1. CuPt-ordered Ga0.5Al0.5As [#160]: DFT-HSE06 calculated bandgap 1.7 eV
2. Na5Sn2 [#166]: DFT-r2SCAN room-temperature resistivity 32 μΩ-cm
3. Ir2NiAg2 [#166]: PET-OMat-S (machine-learned potential) E_f 0.2 eV/atom
4. FeAl [#74], +3% biaxial strain in the (001) plane: DFT-r2SCAN volume per atom 13 Å3/atom [lab value: unstrained FeAl (Pm-3m): volume 12.32 Å³/atom (diffraction)]
5. YCuOSe [#129]: DFT-HSE06 calculated bandgap 2.6 eV [lab value: optical gap 2.58 eV (polycrystal, bulk sample)]
6. ZrMn2O6 [#162], at 5 GPa: PBEsol+DMFT (remark: not the ground state) largest local d moment surviving at long times in the paramagnet 2.901 μB, maximum short-time (τ = 0) d-shell moment 3.103 μB
7. BeAg2GeTe3Se [#1]: DFT-PBEsol minimum optical phonon frequency ω_min at the Γ point (imaginary modes negative) 28.63 1/cm
8. Sr2CaO3 [P-3m1], +0.5% biaxial strain in the (0001) plane: G0W0+BSE refractive index at λ = 589 nm from the Bethe–Salpeter equation 1.958
9. VIr2Zn [P4/mmm]: PET-MAD-S 1.6 (machine-learned potential) E_f -0.4 eV/atom
10. Mg3WAs3 [#63]: OFR2 volume per atom 20 Å3/atom
11. zinc blende MgSe [#216], +1.2% biaxial strain in the (111) plane: r²SCAN+D3(BJ) E(ε) − E(0) 2.139 meV/atom, mean biaxial stress (tension positive) 1.093 GPa
12. HfZrS2Se2 [#8], +3% uniaxial strain along [010]: rVV10 E(ε) − E(0) 7.298 meV/atom, uniaxial tensile stress (negative in compression) 3.135 GPa